{"formula": "monoclinic SnSi7", "sg": "Pm", "case": "-1% isotropic strain within the (001) plane", "xc": "PBE", "distance from tin to the furthest atom in its first coordination sphere [Å]": 2.585, "lattice strain perpendicular to the (001) planes [%]": 0.742}
{"formula": "tetragonal IrNi", "sg": "P4/mmm", "xc": "PBEsol", "B0 [GPa]": 309}
{"formula": "trigonal Na2PdC2", "sg": "P-3m1", "xc": "BLYP", "electron effective mass [m₀]": 0.26}
{"formula": "orthorhombic MnFe2Pd4Pt5", "sg": "Pmm2", "case": "in the MnFe2Pd4Ni5 lattice", "xc": "PBEsol", "nearest-neighbor distance averaged over all atoms [Å]": 2.572, "average Pt-site bond length (12 nearest neighbors) [Å]": 2.594}
{"formula": "SnSiS2Se2", "case": "free-standing 2D crystal", "xc": "r2SCAN", "remark": "doubtful", "conduction band minimum below the vacuum level [eV]": 5.7}
{"formula": "monoclinic WMo", "sg": "C2/m", "case": "uniaxial [010] strain of +1.5%, laterally clamped", "xc": "EAM (force field)", "E_strain [meV/atom]": 5.167, "uniaxial normal stress (compression negative) [GPa]": 6.880}
{"formula": "GeBiSbS4", "case": "free-standing 2D crystal, +2% equibiaxial in-plane strain", "xc": "r2SCAN+rVV10", "remark": "doubtful", "conduction band minimum below the vacuum level [eV]": 5.2}
{"formula": "tetragonal SrPbHfTiO6", "sg": "I-4", "xc": "MACE-MPA-0 (machine-learned potential)", "V/N [Å^3/atom]": 13}
{"formula": "tetragonal La3FeAl2O9", "sg": "P4/mmm", "xc": "CHGNet 0.3.0 (machine-learned potential)", "C44 [GPa]": 89.92, "νH": 0.289, "vL (polycrystal) [km s⁻¹]": 6.745, "transverse sound velocity vt of the polycrystalline aggregate [km s⁻¹]": 3.671, "θD from the mean sound velocity [K]": 540.6}
{"formula": "zinc-blende CdS", "sg": "F-43m", "case": "-1.5% biaxial strain in the (001) plane", "xc": "PBE", "E_strain [meV/atom]": 2.006, "avg. in-plane stress (+ = tension) [GPa]": -0.737}
{"formula": "corundum-type Mg4Ta2O9", "sg": "P-3c1", "case": "-1.2% biaxial strain in the (11-20) plane", "xc": "r2SCAN", "remark": "doubtful", "directionally averaged hole effective mass (harmonic mean) [m₀]": 1.295}
{"formula": "tetragonal CuSnO2", "sg": "P4mm", "case": "-0.5% isotropic strain within the (001) plane", "xc": "rev-vdW-DF2", "lattice constant a [Å]": 3.808, "lattice constant c [Å]": 4.406, "mass per unit volume [g/cc]": 5.567, "nearest-neighbor distance averaged over all atoms [Å]": 2.019, "shortest bond length from Cu to its first coordination sphere [Å]": 1.940, "distance from copper to the furthest atom in its first coordination sphere [Å]": 1.940}
{"formula": "cubic ZnTe", "sg": "F-43m", "xc": "PBEsol+D3(BJ)", "V/N [Å^3/atom]": 27, "expt.": "volume = 28.08 Å³/atom (diffraction)"}
{"formula": "Mo", "sg": "Im-3m", "xc": "LDA", "V/N [Å^3/atom]": 15, "expt.": "volume = 15.59 Å³/atom (diffraction)"}
{"formula": "WMoReS6", "case": "sheet, +2.4% uniaxial strain in its plane, at right angles to a shortest lattice vector, other dimensions held", "xc": "PBEsol", "mean density of states in a window of roughly ±0.2 eV centred on EF [states/eV per atom]": 0.446, "E_strain [meV/atom]": 4.742, "in-plane uniaxial stress (+ tensile, − compressive) [N/m]": 2.413}
{"formula": "trigonal Zn2SeTe", "sg": "P3m1", "case": "under 8 GPa", "xc": "GW (G0W0 from LDA)", "theoretical Eg^dir [eV]": 1.480, "expt.": "ZnSe0.5Te0.5 (alloy, F-43m) at ambient pressure: band gap = 2.3 eV"}
{"formula": "Ga8As7P", "sg": "P3m1", "xc": "GFN1-xTB (tight binding)", "V/N [Å^3/atom]": 24}
{"formula": "cubic Lu4PN3", "sg": "Pm-3m", "xc": "PET-MAD-S 1.6 (machine-learned potential)", "remark": "without LO-TO splitting", "highest Γ-point phonon frequency [cm⁻¹]": 458}
{"formula": "GaAl2P2As", "sg": "Imm2", "case": "+1.5% shear strain between [001] and [100]", "xc": "PBEsol", "min. optical phonon freq. at Γ (imag. as negative) [cm⁻¹]": 97.11}
{"formula": "GeSb2Te4", "case": "sheet, +4% uniaxial strain along a shortest lattice vector", "xc": "HSE06", "remark": "doubtful: the step to a band edge, which was taken from another method's bands, may not hold here", "conduction band minimum below the vacuum level [eV]": 4.6}
{"formula": "orthorhombic Pb2HfTiO6", "sg": "Pmm2", "case": "+0.8% isotropic strain within the (001) plane", "xc": "PET-MAD-S 1.6+D3(BJ) (machine-learned potential)", "E_strain [meV/atom]": 1.338, "avg. in-plane stress (+ = tension) [GPa]": 1.994}
{"formula": "hexagonal WMo3N4", "sg": "P6_3mc", "xc": "PBE", "mean density of states in a window of roughly ±0.4 eV centred on EF [states/eV per atom]": 0.403}
{"formula": "cubic Ca2TiMnO6", "sg": "Fm-3m", "xc": "PBEsol", "remark": "not the ground state", "Voigt–Reuss–Hill shear modulus [GPa]": 111.6, "Hill-averaged Young's modulus [GPa]": 281.4, "C11 [GPa]": 369.2, "C12 [GPa]": 108.9, "C44 [GPa]": 100.7, "maximum atom-resolved spin moment [Bohr magnetons]": 2.565}
{"formula": "1T-TiSe2", "case": "-0.8% isotropic strain within the (0001) plane", "xc": "PBE+D3(BJ)", "V/N [Å^3/atom]": 20, "expt.": "unstrained TiSe2 (P-3m1): volume = 21.80 Å³/atom (diffraction)"}
{"formula": "orthorhombic AgBF4", "sg": "Cmcm", "case": "in the NaBF4 lattice", "xc": "r2SCAN", "electron effective mass [m₀]": 0.61}
{"formula": "SiGe3O8", "sg": "Immm", "case": "-3% biaxial strain in the (001) plane, other dimensions held", "xc": "rigid-ion Morse (force field)", "E_strain [meV/atom]": 42.14, "avg. in-plane stress (+ = tension) [GPa]": -26.54}
{"formula": "orthorhombic I", "sg": "Fmmm", "case": "under 2 GPa", "xc": "PBE+D3(BJ)", "mean density of states in a window of roughly ±0.4 eV centred on EF [states/eV per atom]": 0.517}
{"formula": "tetragonal Mg3ZnO4", "sg": "P4/mmm", "case": "under 20 GPa", "xc": "GW (G0W0 from PBE)", "theoretical Eg [eV]": 5.5}
{"formula": "InGa2AlAs4", "sg": "R3m", "case": "-2% uniaxial strain along [0001]", "xc": "PBE+D4", "theoretical Eg^dir [eV]": 0.282}
{"formula": "rock-salt HfN", "sg": "Fm-3m", "xc": "PET-OMat-S (machine-learned potential)", "B0 [GPa]": 255, "expt.": "bulk modulus = 306 GPa (rock salt, from single-crystal elastic constants)"}
{"formula": "monoclinic MnSnTa2O8", "sg": "C2/m", "case": "opposite spins on successive (010) layers", "xc": "vdW-DF-cx", "magnetic moment per atom [μB/atom]": 0.0}
{"formula": "B-Ta2O5", "case": "+2.4% isotropic strain within the (001) plane", "xc": "SevenNet-0 (machine-learned potential)", "V/N [Å^3/atom]": 13, "expt.": "unstrained Ta2O5 (Pmmm): volume = 12.73 Å³/atom (diffraction)"}